{"compound": "ordered WNbS₀.₅Se₃.₅", "space_group": "No. 156", "method": "rVV10", "bulk modulus [GPa]": 50}
{"compound": "ordered Nb₀.₅Ta₀.₅Mo₂", "space_group": "No. 35", "method": "TPSS", "remark": "doubtful: it includes the strain energy of another functional's geometry", "ΔEf [eV per atom]": -0.1}
{"compound": "intermetallic MgZn₂Al₃", "space_group": "No. 10", "method": "revTPSS", "DOS within ~0.4 eV of EF [states/eV per atom]": 0.343}
{"compound": "IBrCl₂", "space_group": "No. 2", "method": "vdW-DF3-opt2", "calculated band gap [eV]": 1.2}
{"compound": "MgCr₂O₅ (magnesium chromium oxide)", "space_group": "No. 63", "system": "in the MgV₂O₅ lattice", "method": "DFT-PBEsol", "DOS within ~0.4 eV of EF [states/eV per atom]": 0.357, "spin polarization ratio near the Fermi energy [%]": 93.36, "maximum site-projected spin moment [μ_B]": 1.921}
{"compound": "SrCa2SSe2", "space_group": "Immm", "system": "-3.6% biaxial strain in the (001) plane", "method": "DFT (LDA)", "mean atomic volume [Å3/atom]": 24}
{"compound": "Sc4AsSbBi2", "space_group": "P2/m", "method": "DFT (LDA)", "mean atomic volume [Å3/atom]": 23}
{"compound": "AgAlO2", "space_group": "P63/mmc", "system": "+2.25% shear strain between [11-20] and [0001]", "method": "DFT-r2SCAN", "strain-induced change in total energy [meV/atom]": 0.339, "shear stress τ [GPa]": 0.409}
{"compound": "intermetallic TaW₂Nb₂", "space_group": "No. 139", "method": "MACE-MPA-0 (machine-learned potential)", "GH [GPa]": 66.91, "E_VRH [GPa]": 184.4, "second-order elastic constant C11 [GPa]": 423.3, "second-order elastic constant C12 [GPa]": 167.1, "second-order elastic constant C13 [GPa]": 164.3, "second-order elastic constant C33 [GPa]": 426.5}
{"compound": "intermetallic AgGaSn₂", "space_group": "No. 123", "method": "PET-MAD-S 1.6 (machine-learned potential)", "lowest zone-center optical phonon frequency (negative if imaginary) [cm^-1]": 30.93}
{"compound": "Au2CdGeS3Se", "space_group": "Cm", "method": "DFT-PBEsol", "remark": "without LO-TO splitting", "maximum zone-center phonon frequency (no LO-TO splitting) [cm^-1]": 361}
{"compound": "HfN (hafnium nitride)", "space_group": "No. 189", "method": "WC", "lowest zone-center optical phonon frequency (negative if imaginary) [cm^-1]": 103.1}
{"compound": "Mg₂ZrO₄ (magnesium zirconium oxide)", "space_group": "No. 12", "method": "DFT-HSE06", "calculated band gap [eV]": 5.6}
{"compound": "PbCd₅Te₆ (lead cadmium telluride)", "space_group": "No. 146", "method": "DFT (LDA)", "remark": "without LO-TO splitting", "maximum zone-center phonon frequency (no LO-TO splitting) [cm^-1]": 161}
{"compound": "ordered Cd₀.₇₅Zn₀.₂₅O", "space_group": "No. 160", "method": "MACE-MPA-0 (machine-learned potential)", "ΔEf [eV per atom]": -1.2}
{"compound": "VTe₂ (vanadium telluride)", "space_group": "No. 186", "measured": "VTe2 (C2/m): volume 24.47 Å³/atom (diffraction)", "method": "DFT (LDA)", "remark": "doubtful", "mean atomic volume [Å3/atom]": 23}
{"compound": "KIn2ClBr2", "space_group": "I4/mmm", "method": "DFT-HSE06", "θD^el [K]": 134.2}
{"compound": "Zr₃P₂O₃", "space_group": "No. 63", "method": "r2SCAN+D3(BJ)-ATM", "electron effective mass m* [m_e]": 0.62}
{"compound": "ordered Cs₁.₅Rb₀.₅AuP", "space_group": "No. 6", "system": "-3% isotropic strain within the (001) plane", "method": "DFT-r2SCAN", "calculated smallest valence-to-conduction band gap at the same k-point [eV]": 0.988}
{"compound": "InB₄N₅", "space_group": "No. 44", "system": "external pressure of 1.5 GPa", "method": "DFT-r2SCAN", "longest In bond length in the first coordination shell [angstrom]": 2.055, "relative change in volume ΔV/V0 [%]": -0.485}
{"compound": "ordered Ga₀.₂₅Al₀.₇₅As", "space_group": "No. 115", "measured": "Ga0.25Al0.75As (alloy, F-43m): band gap 2.0 eV (300 K, indirect, Schottky barrier photoresponse)", "method": "GW (G0W0@HSE06)", "calculated band gap [eV]": 2.2}
{"compound": "intermetallic V₂W", "space_group": "No. 139", "method": "rev-vdW-DF2", "remark": "without LO-TO splitting", "maximum zone-center phonon frequency (no LO-TO splitting) [cm^-1]": 283}
{"compound": "SrLaAu₂P₂ (strontium lanthanum gold phosphide)", "space_group": "No. 164", "system": "in the SrLaPt₂P₂ lattice", "method": "DFT-PBEsol", "calculated band gap [eV]": 0.0}
{"compound": "Na2MnSnS4", "space_group": "I-4", "system": "+3% biaxial strain in the (001) plane", "measured": "unstrained NaSn0.5Mn0.5S2 (alloy, trigonal, R-3m): band gap 0.7 eV", "method": "DFT-HSE06", "calculated band gap [eV]": 2.9}
{"compound": "Na₃Hg₂In₃Te₈ (sodium mercury indium telluride)", "space_group": "No. 81", "method": "MACE-MPA-0 (machine-learned potential)", "remark": "without LO-TO splitting", "maximum zone-center phonon frequency (no LO-TO splitting) [cm^-1]": 178}
{"compound": "MnP-type WP", "space_group": "Pnma", "measured": "a = 5.732, b = 3.249, c = 6.225 Å (single crystal, 120 K, single-crystal XRD, on the paper's own axes), density 12.3 g/cm³ (MnP-type)", "method": "DFT-r2SCAN", "a [angstrom]": 5.737, "unit-cell edge length b [angstrom]": 3.267, "lattice constant c [angstrom]": 6.207, "ρ [g/cm3]": 12.26, "average nearest-neighbor distance [angstrom]": 2.461, "shortest interatomic distance involving W [angstrom]": 2.461}
{"compound": "CaZn₃SeTe₃", "space_group": "No. 160", "system": "-1.6% isotropic strain within the (0001) plane", "method": "DFT (LDA)", "mean atomic volume [Å3/atom]": 28}
{"compound": "Co3Si", "space_group": "Pm-3m", "method": "TPSS", "magnetic moment per atom [Bohr magnetons per atom]": 0.8}
{"compound": "SbTeSe", "space_group": "No. 12", "method": "DFT-PBEsol", "bulk modulus [GPa]": 23}
{"compound": "intermetallic SrMgGa₃", "space_group": "No. 119", "method": "DFT (LDA)", "mean atomic volume [Å3/atom]": 21}
{"compound": "La5Si", "space_group": "Cmmm", "method": "DFT-PBEsol", "bulk modulus [GPa]": 39}
{"compound": "Sn₃PbS₃Se", "space_group": "No. 47", "method": "HISS+SOC", "mean atomic volume [Å3/atom]": 25}